Simulation summary

Crystal; Symmetry; System; Method; Remark; Result; expt.
rhombohedral AgAlF6; R-3, #148; -; DFT-PBEsol; "doubtful: the cells may be in different spin or electronic states, so their differences needn't come from the stated change; without LO-TO splitting"; highest zone-center phonon 555 cm-1; -
orthorhombic AlPt2Sc3; Immm, #71; -2% isotropic strain within the (001) plane; MACE-MPA-0 (machine-learned potential); -; volume 18.8 Å³/atom; -
trigonal CsF6RbTe; P3, #143; +1% isotropic strain within the (0001) plane; HSE06+BSE; -; "binding energy of the lowest direct exciton 2.163 eV; energy of the lowest bright exciton 4.128 eV; refractive index at 589 nm with excitons 1.681"; -
orthorhombic B2CrFe; Amm2, #38; -; PBEsol+SOC; -; magnetic moment 0.55 μB/atom; -
hexagonal BiSe2Ti; P-6m2, #187; -; DFT (LDA); doubtful; density of states within about 0.2 eV of the Fermi level 0.692 states/eV per atom; -
zinc-blende indium(III) nitride; -; +2.4% uniaxial deformation along [111], cell otherwise fixed; PBEsol0; -; theoretical band gap 0.89 eV; unstrained InN (zincblende, F-43m): band gap 0.61 eV (direct)
tetragonal O6ScTaZr; P42nm, #102; -; r2SCAN+rVV10; -; volume 12.1 Å³/atom; -
monoclinic Ag2Cd2Cs2SeTe3; C2, #5; -; optB88-vdW; -; formation energy -0.69 eV/atom; -
Hf3Si; Pm-3m; on the lattice of Ti3Si; rSCAN; -; theoretical band gap 0.00 eV; -
hexagonal dipalladium silicide; P-62m, #189; -; r2SCAN+rVV10; -; volume 14.0 Å³/atom; volume 13.94 Å³/atom (diffraction)
L10 MnNi; P4/mmm, #123; -; HISS; -; "density of states within about 0.2 eV of the Fermi level 0.119 states/eV per atom; spin polarisation near the Fermi level 100 %; largest spin moment on one atom 4.143 μB"; -
hexagonal Ga3Ge2ZnZr3; P-62m, #189; -; DFT (LDA); doubtful: it includes the strain energy of another functional's geometry; formation energy -0.50 eV/atom; -
YScGe2; Pm; -; DFT-HSE06; -; volume 20.9 Å³/atom; -
SnSi3; P3m1; -; PET-OMAD-S (machine-learned potential); -; volume 23.3 Å³/atom; -
cubic CoRuSc2; Fm-3m, #225; -; HSE03+SOC; -; "density of states within about 0.2 eV of the Fermi level 0.470 states/eV per atom; mean Fermi velocity 6.703 10⁵ m/s"; -
trigonal MnNi2Sc2Sn; P-3m1, #164; -; MACE-MPA-0 (machine-learned potential); without LO-TO splitting; highest zone-center phonon 217 cm-1; -
tetragonal CoCu2O4Sr; P4/mmm, #123; -; DFT-HSE06; -; magnetic moment 0.27 μB/atom; -
rhombohedral CdPb3S2Se2; R-3m, #166; -; TPSS; doubtful: it includes the strain energy of another functional's geometry; formation energy -0.56 eV/atom; -
tetragonal CaGaGeRh2; I4mm, #107; -; DFT (LDA); -; density of states within about 0.2 eV of the Fermi level 0.410 states/eV per atom; -
trigonal Pt3S8W; P-3m1, #164; -; SCAN+rVV10; -; formation energy -0.55 eV/atom; -
tetragonal Cs2F4Zn; I4/mmm, #139; with the lattice vectors of Fr2ZnF4; DFT-r2SCAN; -; "mean distance to the nearest neighbour 2.328 Å; mean distance from the Cs site to its 9 nearest neighbours 3.087 Å"; -
trigonal GePb2Se2Te; P3m1, #156; -; DFT (LDA); -; volume 26.9 Å³/atom; -
alpha-PtTi; -; +1% isotropic strain within the (001) plane; rev-vdW-DF2; -; "density of states within about 0.2 eV of the Fermi level 1.025 states/eV per atom; mean Fermi velocity 3.294 10⁵ m/s"; -
K2AgSb; Cmcm; -2.25% uniaxial strain along [100]; DFT (LDA); -; volume 30.8 Å³/atom; unstrained K2AgSb (C2221): volume 33.97 Å³/atom (diffraction)